Computed values

GeSiC2 (P-4m2), +1.2% biaxial strain in the (001) plane by PBEsol+D3(BJ) → mean atomic volume 11.2 Å3/atom
InNb5 (P4/mmm), +3.6% biaxial strain in the (001) plane by HSE06 → mean atomic volume 19.2 Å3/atom
Sr4GeSI2 (P2/m) by PBEsol → isotropic shear modulus μ (Hill approximation) 16.96 GPa, VRH Young's modulus 41.90 GPa, Hill-averaged Poisson ratio 0.235, isotropic aggregate V_P 3.361 km s⁻¹, isotropic aggregate V_S 1.977 km s⁻¹, elastic Debye temperature θ_D 201.5 K
Al2ScYN4 (P2/m), +1.2% biaxial strain in the (001) plane by GW (G₀W₀@r2SCAN) → computed E_g (direct) 1.718 eV
Cu2LiSbS4 (I-42m) by r2SCAN → lowest zone-center optical phonon frequency (negative if imaginary) 76.67 1/cm
MoWTaZr (Pm) by PET-OMat-S (machine-learned potential) (remark: without LO-TO splitting) → maximum zone-center phonon frequency (no LO-TO splitting) 209 1/cm
AgZrSi (P-6m2) by PBEsol → formation enthalpy -0.44 eV/atom
MgTe (magnesium telluride) (F-43m), +2.4% uniaxial strain along [110] by LDA → mean atomic volume 32.4 Å3/atom; vs observed: unstrained MgTe (P63mc): volume 32.42 Å³/atom (diffraction)